In the lab, Co2TaAl (Fm-3m) shows a saturation moment per atom of 0.375 μB (L2_1). We ran r2SCAN on L21 Co2TaAl and found that its magnetic moment is 0.50 μB/atom.

We ran r2SCAN on CaNi4In6 (space group P-6m2) and found that its magnetic moment is 0.00 μB/atom.

We ran r2SCAN on Mn3Ga4Ge2 (space group C2) and found that its magnetic moment is 0.00 μB/atom.

We ran r²SCAN+rVV10 on NaAl(PO4)F (space group C2/c) and found that its magnetic moment is 0.00 μB/atom.

Experiment gives Co2FeSi (Fm-3m) a saturation moment per atom of 1.482 μB (powder, 4.2 K, SQUID magnetometry). When Co2FeSi (space group Fm-3m) is calculated with r2SCAN, the magnetic moment is 1.50 μB/atom.

We ran r2SCAN on CrNbO4 (space group I41md) and found that its magnetic moment is 0.00 μB/atom.

We ran r2SCAN on ScNb2O6 (space group P21/c) (remark: the magnetic order is undecided) and found that its magnetic moment is 0.10 μB/atom.

When CoAs2 (space group P21/c) is calculated with r2SCAN, the magnetic moment is 0.00 μB/atom.

We ran optB86b-vdW on TeSe (space group P1) and found that its magnetic moment is 0.00 μB/atom.

When Sr3Ga2O6 (space group I4/mmm) is calculated with r2SCAN, the magnetic moment is 0.00 μB/atom.

When La5Sn2Sb2 (space group Cmce) is calculated with r²SCAN+rVV10, the magnetic moment is 0.00 μB/atom.

We ran HSE06+D3 on Ca2CdAs2 (space group Cmc21) and found that its magnetic moment is 0.00 μB/atom.

We ran r²SCAN+rVV10 on NaCuS2 (space group Pnnm) and found that its magnetic moment is 0.00 μB/atom.

We ran r2SCAN on SmCr4Al8 (space group I4/mmm) (remark: 4f moments left out) and found that its magnetic moment is 0.00 μB/atom.

When Ba4P2O (space group Cmce) is calculated with r2SCAN, the magnetic moment is 0.00 μB/atom.

We ran r2SCAN on Mg2AsN3 (space group Cmc21) and found that its magnetic moment is 0.00 μB/atom.

We ran r²SCAN+U on Ni6(P3O10)(P2O7)2 (space group P21/m) (remark: the magnetic order is undecided) and found that its magnetic moment is 0.32 μB/atom.

We ran r2SCAN on Mn2AlN (space group P63/mmc) and found that its magnetic moment is 0.00 μB/atom.

We ran r2SCAN on Li8TaNb7O24 (space group R3) and found that its magnetic moment is 0.00 μB/atom.

When Ag6AlF12 (space group R-3) is calculated with r2SCAN (remark: the magnetic order is undecided), the magnetic moment is 0.16 μB/atom.

When Zn2Si2AsP3 (space group C2) is calculated with r²SCAN+rVV10, the magnetic moment is 0.00 μB/atom.

We ran r2SCAN on CaTi2Ir2 (space group I4/mmm) and found that its magnetic moment is 0.00 μB/atom.

We ran r2SCAN on K2HgSnS4 (space group I-42m) and found that its magnetic moment is 0.00 μB/atom.

We ran r2SCAN on BaSc2F8 (space group C2) and found that its magnetic moment is 0.00 μB/atom.

We ran r2SCAN on Rb2KZn2F7 (space group I4/mmm) and found that its magnetic moment is 0.00 μB/atom.

When iron monostannide (FeSn) (space group P4/mmm) is calculated with r2SCAN, the magnetic moment is 0.00 μB/atom.

We ran r2SCAN on lithium calcium silicate (Li2CaSiO4) (space group I-42m) and found that its magnetic moment is 0.00 μB/atom.

We ran r2SCAN on KLiBeH4 (space group P63) and found that its magnetic moment is 0.00 μB/atom.

When Ti2SiN (space group P63/mmc) is calculated with r2SCAN, the magnetic moment is 0.00 μB/atom.

When kotulskite (palladium monotelluride) (space group P63/mmc) is calculated with r2SCAN, the magnetic moment is 0.00 μB/atom.

We ran r2SCAN on Y2MnFeO6 (space group P21/c) and found that its magnetic moment is 0.40 μB/atom.

We ran r2SCAN on Cs2Li2SiO4 (space group P-1) and found that its magnetic moment is 0.00 μB/atom.